rock-salt SrS (space group Fm-3m) by hybrid DFT (HSE06) => calculated band-gap energy 3.47 eV [experiment: band gap = 4.32 eV (an indirect gap, at an unstated temperature)]
Li3TlO2 (space group R-3m) by r2SCANh => calculated band-gap energy 2.44 eV
monoclinic As4 K1 Nd1 Ru4 (space group C2/m) by DFT (r2SCAN) (remark: 4f levels left out) => calculated band-gap energy 0.00 eV
ZnHfN2 (space group I-42d) by hybrid DFT (HSE06) => calculated band-gap energy 3.24 eV
tetragonal La1 Na1 O6 Ti2 (space group I-42m) by hybrid DFT (HSE06) => calculated band-gap energy 3.58 eV
rhombohedral In1 Na1 Te2 (space group R-3m) by hybrid DFT (HSE06) => calculated band-gap energy 0.53 eV
tetragonal B4 Ce1 W4 (space group P4₂/n) by DFT (PBE) => calculated band-gap energy 0.00 eV
monoclinic Cs1 F7 V2 (space group P2/c) by r2SCAN+U => calculated band-gap energy 1.47 eV
tetragonal PdS by DFT (PBE) => calculated band-gap energy 0.00 eV [experiment: band gap = 1.6 eV]
MgSiPoTe4 (space group I-4) by HSE06 with spin-orbit coupling => calculated band-gap energy 1.43 eV
Rb3TlF6 (space group I4/mmm) by PBE0 => calculated band-gap energy 5.87 eV
monoclinic Ag1 Al5 Se8 (space group Cm) by HSEsol => calculated band-gap energy 2.16 eV
NaYF4 (space group I41/amd) by hybrid DFT (HSE06) => calculated band-gap energy 9.32 eV
CaLu2O4 (space group P2/m) by r2SCANh => calculated band-gap energy 4.24 eV
cubic Cl6 Cs2 Th1 (space group Fm-3m) by HSE06 with spin-orbit coupling => calculated band-gap energy 6.31 eV
tetragonal Br2 Cs4 Pd1 (space group I-42d) by r2SCAN+rVV10 => calculated band-gap energy 1.54 eV